Calculated properties

1. ordered Ba$_{0.5}$Sr$_{0.5}$InN (space group #74): DFT-LDA (remark: doubtful: it includes the strain energy of another functional's geometry) formation energy -0.6 eV/atom
2. GaAl$_{2}$Sb$_{3}$ (space group #119): hybrid DFT (HSE06) volume 29 Å3/atom
3. Ag$_{3}$SO$_{4}$F (space group #215): hybrid DFT (HSE06) calculated electronic band gap 2.6 eV
4. SbGa$_{3}$Se$_{4}$TeS (space group #8): AK13 CBM effective mass 0.52 m_e
5. Mg4IrPdIn2 (space group P-6m2), on the lattice of Mg4IrNiIn2: hybrid DFT (HSE06) D(E) averaged from about 0.2 eV below to about 0.2 eV above E$_{F}$ 0.425 states/eV per atom
6. Au$_{5}$Al (space group #189): DFT (PBEsol) (remark: without LO-TO splitting) highest phonon wavenumber at q = 0 (without LO–TO splitting) 196 1/cm
7. SiTe$_{2}$ (space group #72), -0.75% biaxial strain parallel to (001): rVV10 lowest ω$_{opt}$(Γ) (< 0 if imaginary) 48.75 1/cm
8. BaHgSe2 (space group Amm2), +2% uniaxial strain along [100]: PET-MAD-S 1.6 (machine-learned potential) volume 32 Å3/atom; vs expt.: unstrained BaHgSe2 (Pmc21): volume = 30.76 Å³/atom (153 K, diffraction)
9. RuPdGe$_{2}$ (space group #123): MACE-MPA-0 (machine-learned potential) bulk elastic modulus 153 GPa
10. NbAuAl (space group Cmcm): DFT (r2SCAN) unit cell dimension a 4.437 Å, b lattice parameter 7.691 Å, length of lattice vector c 5.875 Å, mass density 10.50 g cm⁻³, average nearest-neighbor distance 2.687 Å, average nearest-neighbor distance around Nb (CN = 14) 2.951 Å
11. Rb2K2Sr3CaSb4 (space group Fmm2): DFT (PBEsol) CBM effective mass 0.22 m_e
12. fluorite ZrO$_{2}$: DFT (PBEsol) (remark: without LO-TO splitting) highest phonon wavenumber at q = 0 (without LO–TO splitting) 566 1/cm; vs expt.: ZrO2 (monoclinic, P21/c): highest zone-centre phonon = 753 cm⁻¹ (powder, Raman spectroscopy)